zinc(II) sulfide (P42/mnm, tetragonal)
functional: PET-OMat-S (machine-learned potential)
average volume per atom: 21.2 A^3/atom
experimental value: ZnS (P63mc): volume 19.81 Å³/atom (diffraction)

bcc elemental iron (Im-3m, cubic), substitutional Ni dopant (Ni_Fe), 1 in 32
functional: PBEsol
substitution energy E_sub: 0.33 eV

zinc-blende SiGe (F-43m, cubic)
functional: PBE
average volume per atom: 22.1 A^3/atom

Hf3TiC4 (R-3m, rhombohedral)
functional: PBE
density of states N(E) averaged over approximately EF ± 0.2 eV: 0.141 states/eV per atom

brookite (titania), Sb on the Ti site (Sb_Ti), 1 in 16
functional: HSE06
remark: doubtful
net spin magnetization integrated over the cell: 1 μB

MoGeC2 (P3m1, trigonal), (11-20) surface, 4.8 Å film
functional: r2SCAN
density of states N(E) averaged over approximately EF ± 0.2 eV: 0.279 states/eV per atom

alpha-PbO2-type stannic oxide, (010) surface, 8.7 Å film
functional: revPBE+D3(BJ)
theoretical lowest direct bandgap: 1.120 eV
experimental value: SnO2 (Pbcn): band gap 3.74 eV (film, optical transmission)

Tl3SbS3 (R3m, rhombohedral), Te on the S site (Te_S), 1 in 12
functional: HSE06@PBE
theoretical largest gap near EF: 1.833 eV
theoretical gap between the highest occupied and lowest unoccupied levels: 1.833 eV
experimental value: undoped Tl3SbS3 (R3m): band gap 1.78 eV (optical spectroscopy)

Sn2Ge2Te3Se (Cm, monoclinic)
functional: PBEsol
average volume per atom: 27.5 A^3/atom

2H-WS2 (P63/mmc), sheet, 4 layers
functional: PBE
electron affinity χ: 4.01 eV
experimental value: WS2 (R3m): electron affinity 3.62 eV (film, 1 layer, inverse photoemission with UPS)

CuPt-type InGaAs2, (11-20) surface, 4.2 Å film
functional: r2SCAN
electron affinity χ: 3.60 eV

alpha-titanium aluminium carbide 312
functional: PBEsol
lattice constant a: 3.053 Å
lattice parameter c: 18.51 Å
experimental value: a = 3.07 Å (powder, X-ray diffraction)

Ti2FeNi3O8 (C2/m, monoclinic)
functional: CHGNet 0.3.0 (machine-learned potential)
compression modulus: 140 GPa

BaSrCuO3 (Imm2)
functional: SevenNet-l3i5 (machine-learned potential)
minimum optical phonon frequency ω_min at the Γ point (imaginary modes negative): 96.61 1/cm

In2GaSb3 (P3m1, trigonal), (11-20) surface, 6.8 Å film
functional: AM05
ionization potential (IP): 4.45 eV

ZnAl4HfN6 (Cm, monoclinic)
functional: PBE
remark: doubtful: it includes the strain energy of another functional's geometry
formation energy per atom: -1.26 eV atom⁻¹

Zr2CN (R-3m)
functional: LDA
theoretical energy gap: 0.00 eV

Na2MgC2O6 (R-3), N substituting for O, 1 in 24
functional: r2SCAN
remark: doubtful
largest single-site spin moment (m_max): 0.376 μB

Hf5Te4 (I4/m, tetragonal)
functional: PET-OMAD-S (machine-learned potential)
average volume per atom: 23.4 A^3/atom

YPtGa3 (I-4m2, tetragonal), (100) surface, 4.1 Å film
functional: PBE
remark: doubtful: it includes the strain energy of another functional's geometry
surface energy γ: 1.01 J/m2

InGaNSb (P3m1, trigonal), (11-20) surface, 3.9 Å film
functional: PBEsol
surface energy γ: 0.25 J/m2

Ag9In2Sn (P2/m, monoclinic), Mg on the Ag site (Mg_Ag) (site 4 of 4), 1 in 18
functional: PBEsol
substitution energy E_sub: -0.43 eV

CuAgBr2 (P-4m2, tetragonal)
functional: r²SCAN+D4
compression modulus: 41 GPa

hcp platinum (P63/mmc, hexagonal), (10-10) surface, 12.0 Å film
functional: PBEsol
density of states N(E) averaged over approximately EF ± 0.4 eV: 1.269 states/eV per atom